Calculated properties

r2SCAN+rVV10 predicts that BaAg2SiTe2S2 [C2] has a volume of 27 Å³/atom.
r²SCAN predicts that Cs3AcSb2O8 [#164] has a volume of 22 Å³/atom.
r²SCAN gives Sc11Fe4 [Fm-3m] a volume of 20 Å³/atom.
r2SCAN+rVV10 predicts that K5AmTaP4 [#9] has a volume of 30 Å³/atom.
r²SCAN predicts that La2CoN3 [#71] has a volume of 15 Å³/atom.
As measured, CH5PO3N2 (P-1) has a volume of 9.35 Å³/atom (296 K, diffraction). r2SCAN+rVV10 gives CH5PO3N2 [#2] a volume of 9 Å³/atom.
r²SCAN gives NaScMo2O8 [#164] a volume of 15 Å³/atom.
r2SCAN+rVV10 gives KTlIn2I4 [#10] a volume of 42 Å³/atom.